{"formula": "Ba₃SSe₂", "sg": "P3̄m1", "xc": "LDA", "hole effective mass mh* harmonically averaged over directions [m₀]": 0.447, "Voigt–Reuss–Hill shear modulus [GPa]": 25.63, "polycrystalline Young's modulus (Hill) [GPa]": 64.84, "C11 [GPa]": 78.25, "C12 [GPa]": 24.92}
{"formula": "HfPtNiZn", "sg": "F4̄3m", "case": "under biaxial strain of +2% in the (111) plane", "xc": "LDA", "average volume per atom [Å^3/atom]": 14.8}
{"formula": "KCO₃", "sg": "R3̄c", "observed": "KCO3 (P21/c): volume 15.44 Å³/atom (diffraction)", "xc": "PBEsol", "average volume per atom [Å^3/atom]": 17.5}
{"formula": "Sr₂YAgSe₄", "sg": "P2/m", "case": "P = 2 GPa", "xc": "GW (G0W0@HSE06)", "theoretical bandgap energy [eV]": 2.00}
{"formula": "ScHfAl", "sg": "P4/nmm", "xc": "HSE06", "remark": "without LO-TO splitting", "highest Γ-point phonon frequency [cm-1]": 277}
{"formula": "BeAg₂SnTe₄", "sg": "I4̄2m", "xc": "HSE06", "average volume per atom [Å^3/atom]": 30.3}
{"formula": "B₂CSe", "sg": "I4̄2d", "xc": "LDA", "hole effective mass mh* harmonically averaged over directions [m₀]": 0.354}
{"formula": "K₂ZnSnTe₄", "sg": "I4̄2m", "xc": "r²SCAN", "D_calc [g/cm3]": 4.746, "average nearest-neighbor distance [Å]": 2.938, "lattice constant a [Å]": 8.692, "unit cell dimension c [Å]": 7.157, "average distance between K and its 10 nearest neighbours [Å]": 3.669}